First-principles data

[HSE06+D3(BJ)] 1T-PtSe2 (remark: doubtful: it relaxed to a cell whose proportions differ from the given one's by over 8%): calculated energy band gap = 0.00 eV; vs experiment: PtSe2 (1T, P-3m1): band gap = 0.62 eV (film, bilayer, scanning tunneling spectroscopy)
[HSE06] YScGa2N4 in C2/m: calculated energy band gap = 2.67 eV
[HSE06] Mg2CdHgSe4 in Pm, +1% isotropic strain within the (100) plane: calculated energy band gap = 1.74 eV
[PBEsol0] Mg2Pb3S5 in R-3m: calculated energy band gap = 1.15 eV
[HISS] Sc4As3S in Cmmm, +1% isotropic strain within the (001) plane: calculated energy band gap = 0.00 eV
[MVS] KLi2P in R3m: calculated energy band gap = 1.06 eV
[PBEsol+D3(BJ)] SrPbSn2O6 in R3, -0.8% strain applied along the [0001] axis: calculated energy band gap = 2.30 eV
[GW (G0W0 from r²SCAN)] CdZn3Se3Te in Cm: calculated energy band gap = 1.56 eV
[PBEsol] ordered Mg0.5Cd0.5As2 in F222, 1/1 superlattice: calculated energy band gap = 0.83 eV
[HSE06] HfTi2Cu2NiAl3 in Amm2: calculated energy band gap = 0.00 eV
[SCAN0] ordered In0.5Ga0.5N in P-4m2, +1% isotropic strain within the (100) plane: calculated energy band gap = 2.10 eV; vs experiment: In0.5Ga0.5N (alloy, wurtzite, P63mc): band gap = 1.75 eV (film, 295 K, optical absorption)
[HSE06] Ti3S2Se3Te in P3m1, +3.6% [11-20]/[1-100] shear strain: calculated energy band gap = 0.00 eV
[rev-vdW-DF2+SOC] theta-MnN in I4/mmm, +1.6% isotropic strain within the (001) plane: calculated energy band gap = 0.00 eV
[r²SCAN+D3(BJ)] GaS in P63/mmc, NiAs-type before relaxation: calculated energy band gap = 0.00 eV; vs experiment: GaS (beta polytype, hexagonal, P63/mmc): band gap = 2.59 eV (77 K)
[vdW-DF-C09] ScBiSb2Se2Te4 in Pm, +1% isotropic strain within the (010) plane: calculated energy band gap = 0.61 eV
[PBEsol+D3(BJ)] BeHgGeS4 in I-4, lattice parameters set to BeHgGeSe4 values: calculated energy band gap = 1.05 eV
[HSE06] FeBe3 in P4/mmm, +1.6% strain applied along the [110] axis (remark: not the ground state; doubtful: it relaxed to a cell whose proportions differ from the given one's by over 8%): calculated energy band gap = 0.00 eV
[LDA] ordered ZrS1.5Te0.5 in Pmn21: calculated energy band gap = 0.00 eV
[HSE06] Ag2Cd2I3Cl3 in Cm: calculated energy band gap = 2.17 eV
[HSE06] ScLa2 in I4/mmm: calculated energy band gap = 0.00 eV
[PBEsol] KRbLaBiSe4 in P2/m: calculated energy band gap = 1.79 eV
[DD-RSH-CAM] ScIn2AlN4 in Cmmm, -1% strain applied along the [001] axis: calculated energy band gap = 2.19 eV
[GW (G0W0 from HSE06)] ScInSe2 in P63/mmc, +2% isotropic strain within the (0001) plane: calculated energy band gap = 0.61 eV
[HSE06] orthorhombic NiSi in Pnma, +0.75% strain applied along the [010] axis: calculated energy band gap = 0.00 eV; vs experiment: unstrained NiSi (Pnma): band gap = 0 eV (metallic, no gap)